Simulation summary

intermetallic MnFeCo3Ni3 (Cccm) | BEEF-vdW | net spin moment 1.56 μB/atom
C10H12O8 (P-1) | r²SCAN+D3(BJ) (remark: doubtful) | m_e* 5.69 m_e
ScNi2 (Fd-3m) | HSE06 | average volume per atom 13.5 Å³/atom; vs experiment: volume 13.72 Å³/atom (diffraction)
PdAu5Ag4 (Cmmm) | HSEsol | average DOS within approximately ±0.2 eV of the Fermi level 0.212 states/eV per atom